First-principles data

According to HSEsol, monoclinic YScN2 in Cm (remark: doubtful: the step to a band edge, which was taken from another method's bands, may not hold here) has a calculated band gap of 0.82 eV.
According to RPBE, rhombohedral As2RuFeO6 in R3m has a net magnetic moment of 0.47 μB/atom.
At the WC level, ZrSiO4 in F222 shows a calculated smallest direct gap of 4.858 eV.
According to PET-MAD-S 1.6+D3(BJ) (machine-learned potential), rhombohedral molybdenum disulfide ((0001)-plane biaxial strain: -1%) has a volume of 17.5 Å³/atom. As measured, unstrained MoS2 (R3m) has a volume of 17.68 Å³/atom (diffraction).
According to DFT-PBE, tetragonal Li2PdH4 in I4/mmm has an elastic constant C33 of 65.45 GPa, an elastic constant C44 of 4.08 GPa and a Poisson's ratio (Hill average) of 0.316.
At the DFT-PBE level, a sheet of InI (-0.5% uniaxial strain in its plane, at right angles to a shortest lattice vector) shows an energy relative to the unstrained cell of 0.076 meV/atom and a uniaxial stress, positive in tension of -0.039 N/m.
According to DFT (LDA), PtS2 in Pa-3 has a density of states within about 0.4 eV of the Fermi level of 0.611 states/eV per atom, an energy relative to the P63mc structure of 185.8 meV/atom, a shear modulus (Hill average) of 46.49 GPa and a Young's modulus (Hill average) of 127.2 GPa.
According to optB88-vdW, hexagonal BaPbV2O6 in P-6m2 (at the lattice parameters of BaCaV2O6) (remark: doubtful: the gap is so narrow that the bands may be crossed or inverted) has a calculated smallest direct gap of 0.127 eV.
According to PET-OMAD-S (machine-learned potential), Mg2InVO6 in Cc (+2% biaxial strain in the (001) plane) has an energy relative to the unstrained cell of 4.502 meV/atom and a mean in-plane stress, positive in tension of 2.905 GPa.
At the hybrid DFT (HSE06) level, rhombohedral Ru4GeSi3 in R3 ((0001)-plane biaxial strain: +1.5%) (remark: doubtful) shows a calculated smallest direct gap of 0.721 eV.
According to PBE+U, weberite-type Ag2NiAlF7 has a net magnetic moment of 0.00 μB/atom. Experiment gives Ag2NiAlF7 (Imma) a saturation moment per atom of 0.00755 μB (spontaneous moment, extrapolated to 0 K, magnetisation).
According to DFT (r2SCAN), monoclinic Au2InGaO4 in C2/m (uniaxially strained by -3% along [001]) has an energy relative to the unstrained cell of 6.609 meV/atom and a uniaxial stress, positive in tension of -5.268 GPa.
At the DFT-PBE level, orthorhombic KNaNiF4 in Fmm2 shows a lattice constant a of 5.675 Å, a lattice constant b of 5.676 Å, a lattice constant c of 12.60 Å, a density of 3.221 g/cm³ and a mean distance to the nearest neighbour of 2.137 Å.
At the GW (G0W0@PBEsol) level, Ge2SeTe in Pmn21 shows a calculated band gap of 0.61 eV.
According to PBE+rVV10L, a two-dimensional structure of bismuth telluroiodide (in-plane strain: +2%, biaxial) (remark: doubtful) has an ionization energy of 6.06 eV.
At the r²SCAN0 level, rutile-type iron(II) fluoride (uniaxially strained by -1% along [100]) shows a calculated band gap of 4.67 eV.
According to SevenNet-0 (machine-learned potential), trigonal Zn3SeTe2 in P3m1 ((0001)-plane biaxial strain: -1%) has an energy relative to the unstrained cell of 1.460 meV/atom and a mean in-plane stress, positive in tension of -0.848 GPa.
According to DFT-PBE, Pd3Rh3SbBi5 in Cm (+1.2% uniaxial strain along [010]) has a lattice constant a of 13.51 Å, a lattice constant b of 4.298 Å, a lattice constant c of 9.202 Å, a density of 11.20 g/cm³, a mean distance to the nearest neighbour of 2.774 Å and a shortest distance from Rh to its first shell of neighbours of 2.728 Å.
According to HSE06@PBE, ilmenite-type ZnGeO3 in R-3 (-0.5% biaxial strain in the (10-10) plane) has a calculated smallest direct gap of 4.095 eV.
According to DFT-PBE, monoclinic NbTi3O8 in P2/m ((010)-plane biaxial strain: -1%) has a volume of 10.9 Å³/atom.
According to LAK, cubic SiSn in Pm-3m (P = 2 GPa) has a density of states within about 0.2 eV of the Fermi level of 0.483 states/eV per atom, a mean Fermi velocity of 15.69 10⁵ m/s and an enthalpy relative to the I-4m2 structure of 223.8 meV/atom.
According to DFT-PBE, rhombohedral InBAsSb in R3m has a lattice constant a of 4.026 Å, a lattice constant c of 20.35 Å, a density of 5.620 g/cm³ and a mean distance to the nearest neighbour of 2.296 Å.
At the HSE06@PBE level, GeSi2 in Imm2 shows a calculated band gap of 1.09 eV.
At the DFT (LDA) level, orthorhombic tin monoxide in Pmn2_1 ((010)-plane biaxial strain: -1%) (remark: without LO-TO splitting) shows a highest zone-center phonon frequency of 471 cm-1.